DFT results

1. TaTiSi (space group No. 70): r²SCAN formation energy -0.68 eV/atom
2. LiV2N3 (space group C2/m), (131) surface: r²SCAN work function 3.78 eV
3. AlGa2Fe6 (space group No. 12): r²SCAN largest atomic moment 2.70 μB, magnetisation 1.57 T, size of the spin polarisation at Fermi level 12 %, lead of parallel spins over the best other order 66 meV per magnetic atom
4. hexagonal CoO: r2SCAN+U bulk modulus 144 GPa [lab value: CoO (cubic, Fm-3m): bulk modulus = 185 GPa (polycrystal, 293 K)]
5. IrSc2Na3O6 (space group No. 12): r²SCAN shear modulus 65 GPa, Young's modulus 166 GPa
6. SnK2As2Se6 (space group No. 147): HSE06 with spin-orbit coupling excess of the least direct gap over the band gap by HSE06 with spin-orbit coupling 0.28 eV, narrowing of HSE06's band gap by spin-orbit coupling 0.01 eV
7. Ga3Hf (space group No. 139): r²SCAN bulk modulus 111 GPa
8. CoRu3 (space group P-6m2), (10-10) surface: r²SCAN surface energy 2.71 J/m2
9. GaDy3S6 (space group No. 36): HSE06 (remark: 4f levels left out) calculated least direct gap 3.02 eV [lab value: band gap = 2.8 eV (powder, optical absorption edge)]
10. V2Mg5O10 (space group No. 11), spin-unpolarized: r2SCAN+U+rVV10 bulk modulus 102 GPa
11. VAl2O5 (space group No. 58): r2SCAN+U volume 11.5 Å³/atom
12. defect chalcopyrite Ga2CdS4(211) surface (space group No. 82): r2SCAN+rVV10 surface energy 0.72 J/m2